Within r2SCAN, the (110) surface of Sc2Ag2Al (space group Cmmm) (8.4 Å film) is found to have a surface energy of 1.54 J/m2. In the lab, RhGe (Pnma) shows a volume of 15.01 Å³/atom (diffraction). RhGe (space group Pnma) was studied in PBEsol, where its volume equals 14.8 Å³/atom. Within r2SCAN+rVV10, Ta4Mo2C5 (space group C2) is found to have a volume of 11.7 Å³/atom. CaY3Si8 (space group P-4m2) was studied in r2SCAN, where its lattice constant a equals 4.240 Å and its lattice constant c equals 13.19 Å. Ti3Re8Al (space group P3m1) was studied in PBEsol, where its volume equals 15.8 Å³/atom. Within PET-OMat-S (machine-learned potential), LuAu3 (space group Pmmn) is found to have a shear modulus (Hill average) of 30.49 GPa, a Young's modulus (Hill average) of 83.85 GPa, a Poisson's ratio (Hill average) of 0.375, a longitudinal speed of sound in a polycrystal of 3.046 km/s, a transverse speed of sound in a polycrystal of 1.361 km/s and an elastic Debye temperature of 170.4 K. Within HSE06, LaBrI2 (space group P21/m) is found to have a volume of 37.1 Å³/atom. CaIrGa3 (space group I4mm) was studied in HSE12, where its density of states within about 0.4 eV of the Fermi level equals 0.372 states/eV per atom. An Au atom occupying an Ag lattice site (Au_Ag) in AgCuZnGeTe4 (space group I-4) (substitution level 1/4) was studied in r2SCAN, where its substitution energy equals 0.19 eV. Within rVV10, a nanosheet of NpO2F2 (space group R-3m) (layer count 1) is found to have a magnetic moment of 0.20 μB/atom. Within AM05, Mg substituting for Nb (site 2 of 2) in NbIr (space group Pmma) (1 in 12) is found to have a density of states within about 0.4 eV of the Fermi level of 0.741 states/eV per atom. A neutral Br monovacancy (V_Br) (next to 8 Br, 1 La, 1 Na and 2 Sr) in NaSrLaBr6 (space group P3) (supercell size: 27 atoms) was studied in HSE06, where its calculated widest gap near the Fermi level equals 4.244 eV, its net spin moment of the cell equals 1 μB and its largest spin moment on one atom equals 0.340 μB.